Calculated properties

Formula & Symmetry & Case & expt. & Theory & Remark & Result \\
\hline
Na₂Li₂SeTe & P4mm & - & - & DFT (LDA) & doubtful & direction-averaged hole mass mh (harmonic mean) 0.635 m_e \\
TiAl₂ & Cmmm & - & - & DFT-PBE & - & density of states N(E) averaged over approximately EF ± 0.2 eV 0.433 states/eV per atom \\
PdGe (palladium monogermanide) & P6₃/mmc & hexagonal wurtzite as starting point & - & DFT-PBE & - & formation energy from the elements -0.12 eV per atom \\
w-boron nitride & - & +1.6% equibiaxial strain in (112̄0), other strain components zero & unstrained BN (phase not stated): band gap = 6.4 eV (300 K, indirect) & HSE06@PBE & - & calculated bandgap 6.56 eV \\
Ga4AlP4As & R3m & - & - & DFT-PBEsol & - & calculated bandgap 1.21 eV \\
In₃AlB₂P₆ & Cm & at 2.5 gigapascals & - & DFT-r2SCAN & - & lattice constant a 14.33 Å; lattice parameter b 3.705 Å; c-axis lattice parameter 8.952 Å; calculated density 4.209 g/cm³; average nearest-neighbour interatomic distance 2.168 Å; mean distance between the P site and its first-shell neighbors 2.095 Å \\
In₂GaAlP₄ & Cm & -3% biaxial strain parallel to (001) & - & DFT-PBEsol & - & strain energy 17.12 meV atom⁻¹; ⟨σ∥⟩ (tension positive) -4.122 GPa \\
ScN & P63/mmc & at 10 GPa & ScN (rock salt, Fm-3m) at ambient pressure: band gap = 1.2 eV (ARPES) & GW (G₀W₀@PBE) & - & calculated bandgap 1.51 eV \\
NaFeO2 & C2/m & +1% uniaxial strain along [001] & unstrained NaFeO2 (Pna21): volume = 13.60 Å³/atom (diffraction) & DFT-r2SCAN & - & V/N 10.5 Å³ per atom \\
chromium aluminum carbide MAX phase & - & - & - & WC & - & density of states N(E) averaged over approximately EF ± 0.2 eV 0.833 states/eV per atom \\
Cd₅S₂SeTe₂ & R3m & -2.25% [0001] uniaxial strain, lateral dimensions fixed & - & DFT-HSE06 & - & calculated bandgap 0.95 eV \\
hcp copper & - & +1% biaxial strain parallel to (0001) & - & GFN1-xTB (tight binding) & - & strain energy 0.995 meV atom⁻¹; ⟨σ∥⟩ (tension positive) 1.019 GPa \\
TiSiC₂ & P6₃mc & -3% equibiaxial strain in (0001), other strain components zero & - & DFT-PBEsol & - & direction-averaged hole mass mh (harmonic mean) 0.379 m_e; strain energy 32.52 meV atom⁻¹; ⟨σ∥⟩ (tension positive) -15.87 GPa \\
GeSi₂ & P3̄m1 & - & - & PET-MAD-S 1.6 (machine-learned potential) & - & modulus of rigidity (Hill average) 50.35 GPa; isotropic Young's modulus in the Voigt–Reuss–Hill (VRH) scheme 125.2 GPa; C11 156.7 GPa; C12 49.18 GPa; C13 39.14 GPa; C33 164.3 GPa \\
SnSi₂O₆ & C222 & - & - & DFT-PBEsol & - & formation energy from the elements -2.30 eV per atom \\
CuIn & Pm3̄m & - & - & WC & - & density of states N(E) averaged over approximately EF ± 0.2 eV 0.411 states/eV per atom; ⟨vF⟩ 10.90 10⁵ m/s \\
YGaO₃ & C2/m & - & - & HSE06@PBE & - & calculated minimum direct energy gap 5.094 eV \\
SnGePb & Imm2 & - & - & PET-OMat-S (machine-learned potential) & - & wavenumber of the lowest-lying optical phonon at the Brillouin zone centre (negative if imaginary) 32.68 cm-1 \\
rhombohedral LaNiO₃ & - & - & - & DFT-PBE & - & density of states N(E) averaged over approximately EF ± 0.2 eV 0.332 states/eV per atom; spin polarisation in the vicinity of the Fermi level -28.67 %; maximum local spin moment 0.466 Bohr magnetons \\
ScCu₂InO₄ & C2/m & +3.6% equibiaxial strain in (100), other strain components zero & - & DFT-PBEsol & - & ⟨σ∥⟩ (tension positive) 8.173 GPa \\
CdGeO₂ & P4mm & at 1 gigapascals & - & rev-vdW-DF2 & doubtful: it relaxed to a cell whose proportions differ from the given one's by over 8% & average electron effective mass 0.53 m_e \\
Hg₄CrGaO₇ & P6₃/mmc & - & - & DFT-r2SCAN & - & magnetization M 0.23 μB/atom \\
Sb4SeTe5 & R-3m & - & - & rev-vdW-DF2 & - & lattice constant a 4.274 Å; c-axis lattice parameter 60.18 Å; calculated density 6.301 g/cm³; average nearest-neighbour interatomic distance 3.036 Å \\
BaLaScO₄ & I4mm & - & - & DFT-HSE06 & - & calculated bandgap 4.42 eV \\
Sc₂YAlN₄ & P4/mmm & - & - & PET-OMat-S+D3(BJ) (machine-learned potential) & without LO-TO splitting & maximum zone-center phonon frequency (no LO-TO splitting) 787 cm-1 \\
HfCo6Ge3Si3 & P-6m2 & - & - & MS2 & doubtful: it includes the strain energy of another functional's geometry & formation energy from the elements -0.45 eV per atom \\
B2 ScAl & Pm3̄m & - & - & RPBE & - & density of states N(E) averaged over approximately EF ± 0.2 eV 0.428 states/eV per atom; ⟨vF⟩ 4.603 10⁵ m/s; modulus of rigidity (Hill average) 39.87 GPa; isotropic Young's modulus in the Voigt–Reuss–Hill (VRH) scheme 101.3 GPa; C11 89.00 GPa; C12 65.67 GPa \\
WMo₇N₈ & P2/m & - & - & SevenNet-0 (machine-learned potential) & without LO-TO splitting & maximum zone-center phonon frequency (no LO-TO splitting) 670 cm-1 \\
LuTaO₄ (lutetium tantalate) & P2₁/c & - & - & SevenNet-0 (machine-learned potential) & - & wavenumber of the lowest-lying optical phonon at the Brillouin zone centre (negative if imaginary) 45.63 cm-1 \\
FeNiSi₂ & P2₁ & uniaxial [100] strain of +3% & - & DFT-PBE & - & V/N 11.3 Å³ per atom \\
ScGe₂SbS₅ & P3m1 & - & - & rev-vdW-DF2 & doubtful & average electron effective mass 0.76 m_e \\
SnSiGe₂ & R3m & - & - & PET-OMAD-S (machine-learned potential) & - & V/N 24.7 Å³ per atom \\